Simulation summary

Q: What does DFT (PBEsol) give for NaCl-type SrS?
A: The VRH shear modulus G is 34.62 GPa, the VRH Young's modulus is 85.38 GPa, the elastic stiffness c11 is 122.8 GPa, the elastic stiffness c12 is 18.56 GPa, the elastic stiffness c44 is 26.18 GPa and the Γ-point frequency of the computational cell's topmost phonon branch is 217.4 cm^-1.

Q: What does PET-OMAD-S (machine-learned potential) give for AgCu3Ge2S6 (No. 1)?
A: The VRH shear modulus G is 26.05 GPa, the VRH Young's modulus is 70.14 GPa, the Γ-point frequency of the computational cell's topmost phonon branch is 394.5 cm^-1, the excess enthalpy over a mechanical mixture of Cc Cu2GeS3 and Cc Ag2GeS3 is 7.795 meV per atom, the Poisson's ratio (Voigt–Reuss–Hill average) is 0.346 and the longitudinal acoustic velocity (polycrystalline average) is 4.854 km s⁻¹.

Q: What does SevenNet-0 (machine-learned potential) give for Ta3V8Au intermetallic (No. 156)?
A: The VRH shear modulus G is 42.44 GPa, the VRH Young's modulus is 118.6 GPa, the elastic stiffness c11 is 247.2 GPa, the elastic stiffness c12 is 161.4 GPa, the elastic stiffness c13 is 163.7 GPa and the elastic stiffness c33 is 262.7 GPa.

Task: estimate the MACE-MPA-0 (machine-learned potential) result for ZrRu2Si2 (zirconium ruthenium silicide) (No. 139).
Answer: VRH shear modulus G 76.30 GPa, VRH Young's modulus 202.6 GPa, elastic stiffness c11 286.4 GPa, elastic stiffness c12 141.2 GPa, elastic stiffness c13 145.2 GPa and elastic stiffness c33 333.4 GPa

Q: What does MACE-MPA-0 (machine-learned potential) give for Mg2ZnNiO4 (magnesium zinc nickel oxide) (No. 65) (remark: not the ground state)?
A: The VRH shear modulus G is 95.74 GPa, the VRH Young's modulus is 241.0 GPa, the Γ-point frequency of the computational cell's topmost phonon branch is 525.1 cm^-1, the excess enthalpy over a mechanical mixture of Cmmm Mg3NiO4 and Cmmm Zn3NiO4 is -14.72 meV per atom, the Poisson's ratio (Voigt–Reuss–Hill average) is 0.259 and the longitudinal acoustic velocity (polycrystalline average) is 7.650 km s⁻¹.

Task: estimate the PET-MAD-S 1.6 (machine-learned potential) result for Sc5Au4In intermetallic (No. 123).
Answer: VRH shear modulus G 35.47 GPa, VRH Young's modulus 94.15 GPa, elastic stiffness c11 125.5 GPa, elastic stiffness c12 71.01 GPa, elastic stiffness c13 76.80 GPa and elastic stiffness c33 116.5 GPa

Task: estimate the EAM (force field) result for Au5Ag2Cu intermetallic (No. 139).
Answer: VRH shear modulus G 35.32 GPa, VRH Young's modulus 97.92 GPa, elastic stiffness c11 172.1 GPa, elastic stiffness c12 135.8 GPa, elastic stiffness c13 128.2 GPa and elastic stiffness c33 165.4 GPa

Q: What does PET-MAD-S 1.6 (machine-learned potential) give for CuInSe2 (copper indium selenide) (No. 121)?
A: The VRH shear modulus G is 9.76 GPa, the VRH Young's modulus is 25.69 GPa, the elastic stiffness c11 is 38.25 GPa, the elastic stiffness c12 is 27.18 GPa, the elastic stiffness c13 is 13.67 GPa and the elastic stiffness c33 is 30.44 GPa.
In experiments on CuInSe2 (I-42d), the shear modulus is 21.81 GPa (polycrystal, 295 K, from pulse-echo speeds of sound). In experiments on CuInSe2 (chalcopyrite, I-42d), the Young's modulus is 68.8 GPa (ultrasound).

Q: What does MACE-MPA-0 (machine-learned potential) give for Pt2Au2Cu3 intermetallic (No. 2)?
A: The VRH shear modulus G is 41.66 GPa, the VRH Young's modulus is 114.9 GPa, the Poisson's ratio (Voigt–Reuss–Hill average) is 0.379, the longitudinal acoustic velocity (polycrystalline average) is 3.720 km s⁻¹, the speed of sound (shear waves, polycrystal) is 1.640 km s⁻¹ and the Debye temperature from elastic constants is 223.8 K.

Task: estimate the PET-OMat-S (machine-learned potential) result for Zr12Al5InN6 (zirconium aluminum indium nitride) (No. 189).
Answer: VRH shear modulus G 79.05 GPa, VRH Young's modulus 196.8 GPa, Γ-point frequency of the computational cell's topmost phonon branch 510.7 cm^-1, excess enthalpy over a mechanical mixture of P63/mmc Zr2InN and P63/mmc Zr2AlN 4.594 meV per atom, Poisson's ratio (Voigt–Reuss–Hill average) 0.244 and longitudinal acoustic velocity (polycrystalline average) 6.297 km s⁻¹

Task: estimate the PET-OMAD-S+D3(BJ) (machine-learned potential) result for ordered Mg0.5Hg0.5SiP2 (No. 82).
Answer: VRH shear modulus G 34.54 GPa, VRH Young's modulus 91.21 GPa, elastic stiffness c11 122.3 GPa, elastic stiffness c12 70.25 GPa, elastic stiffness c13 70.05 GPa and elastic stiffness c33 101.3 GPa

Q: What does DFT (PBEsol) give for Rb2TiSb2 (rubidium titanium antimonide) (No. 72)?
A: The VRH shear modulus G is 6.47 GPa, the VRH Young's modulus is 17.28 GPa, the Poisson's ratio (Voigt–Reuss–Hill average) is 0.335, the longitudinal acoustic velocity (polycrystalline average) is 2.590 km s⁻¹, the speed of sound (shear waves, polycrystal) is 1.289 km s⁻¹ and the Debye temperature from elastic constants is 126.5 K.

Q: What does PET-MAD-S 1.6 (machine-learned potential) give for TaNb3Au2 (Imma)?
A: The VRH shear modulus G is 40.64 GPa, the VRH Young's modulus is 111.7 GPa, the Γ-point frequency of the computational cell's topmost phonon branch is 189.3 cm^-1, the excess enthalpy over a mechanical mixture of P4/nmm Nb2Au and P4/nmm Ta2Au is 1.184 meV per atom, the Poisson's ratio (Voigt–Reuss–Hill average) is 0.374 and the longitudinal acoustic velocity (polycrystalline average) is 3.911 km s⁻¹.

Q: What does PET-MAD-S 1.6 (machine-learned potential) give for Sc3AgIn2 intermetallic (No. 123)?
A: The VRH shear modulus G is 27.77 GPa, the VRH Young's modulus is 73.72 GPa, the elastic stiffness c11 is 90.78 GPa, the elastic stiffness c12 is 49.19 GPa, the elastic stiffness c13 is 68.85 GPa and the elastic stiffness c33 is 97.95 GPa.

Q: What does EAM (force field) give for NiPt2AgCu4 intermetallic (No. 25)?
A: The VRH shear modulus G is 40.03 GPa, the VRH Young's modulus is 109.7 GPa, the Γ-point frequency of the computational cell's topmost phonon branch is 267.7 cm^-1, the excess enthalpy over a mechanical mixture of Pmm2 Ni3AgCu4 and Pmm2 Pt3AgCu4 is 3.829 meV per atom, the Poisson's ratio (Voigt–Reuss–Hill average) is 0.371 and the longitudinal acoustic velocity (polycrystalline average) is 3.833 km s⁻¹.

Task: estimate the PET-OMAD-S (machine-learned potential) result for Ba5Ca intermetallic (No. 189).
Answer: VRH shear modulus G 4.68 GPa, VRH Young's modulus 11.75 GPa, elastic stiffness c11 14.32 GPa, elastic stiffness c12 8.35 GPa, elastic stiffness c13 1.55 GPa and elastic stiffness c33 20.50 GPa

Q: What does MACE-MPA-0 (machine-learned potential) give for La2PtGa intermetallic (No. 11)?
A: The VRH shear modulus G is 13.13 GPa, the VRH Young's modulus is 36.55 GPa, the Poisson's ratio (Voigt–Reuss–Hill average) is 0.392, the longitudinal acoustic velocity (polycrystalline average) is 2.954 km s⁻¹, the speed of sound (shear waves, polycrystal) is 1.244 km s⁻¹ and the Debye temperature from elastic constants is 140.4 K.

Task: estimate the DFT (PBEsol) result for cubic FeAgCs2Cl6 (remark: not the ground state).
Answer: VRH shear modulus G 13.37 GPa, VRH Young's modulus 35.65 GPa, elastic stiffness c11 51.38 GPa, elastic stiffness c12 27.56 GPa, elastic stiffness c44 14.45 GPa and highest spin moment of any atom 3.731 μB
Measurements on it find an ordered moment of 3.5 μB (for Fe, 1.5 K, neutron powder diffraction).

Q: What does MACE-MPA-0 (machine-learned potential) give for La4Co3NiO10 (lanthanum cobalt nickel oxide) (No. 2)?
A: The VRH shear modulus G is 35.14 GPa, the VRH Young's modulus is 95.03 GPa, the Γ-point frequency of the computational cell's topmost phonon branch is 538.1 cm^-1, the excess enthalpy over a mechanical mixture of C2/c La2Ni2O5 and C2/c La2Co2O5 is -3.735 meV per atom, the Poisson's ratio (Voigt–Reuss–Hill average) is 0.352 and the longitudinal acoustic velocity (polycrystalline average) is 4.872 km s⁻¹.

Task: estimate the SevenNet-0 (machine-learned potential) result for Zn2CdSTe2 (No. 156).
Answer: VRH shear modulus G 14.45 GPa, VRH Young's modulus 39.10 GPa, elastic stiffness c11 66.66 GPa, elastic stiffness c12 33.90 GPa, elastic stiffness c13 30.83 GPa and elastic stiffness c33 75.10 GPa

Task: estimate the DFT (PBEsol) result for Al5In2P4Sb3 (No. 8).
Answer: VRH shear modulus G 33.47 GPa, VRH Young's modulus 85.67 GPa, Poisson's ratio (Voigt–Reuss–Hill average) 0.280 and empirical Vickers hardness estimate 5.054 GPa

Q: What does MACE-MPA-0 (machine-learned potential) give for Ga4Ti8CN3 (No. 164)?
A: The VRH shear modulus G is 98.57 GPa, the VRH Young's modulus is 241.7 GPa, the elastic stiffness c11 is 276.5 GPa, the elastic stiffness c12 is 80.05 GPa, the elastic stiffness c13 is 82.96 GPa and the elastic stiffness c33 is 278.7 GPa.

Task: estimate the PET-OMat-S (machine-learned potential) result for NiPt3Cu12 intermetallic (No. 229).
Answer: VRH shear modulus G 57.33 GPa, VRH Young's modulus 154.0 GPa, Γ-point frequency of the computational cell's topmost phonon branch 233.3 cm^-1, excess enthalpy over a mechanical mixture of Pm-3m PtCu3 and Pm-3m NiCu3 5.363 meV per atom, Poisson's ratio (Voigt–Reuss–Hill average) 0.343 and longitudinal acoustic velocity (polycrystalline average) 4.538 km s⁻¹

Task: estimate the PET-MAD-S 1.6 (machine-learned potential) result for CuIn2 intermetallic (No. 225).
Answer: VRH shear modulus G 28.54 GPa, VRH Young's modulus 74.45 GPa, elastic stiffness c11 98.33 GPa, elastic stiffness c12 45.96 GPa, elastic stiffness c44 30.22 GPa and Poisson's ratio (Voigt–Reuss–Hill average) 0.304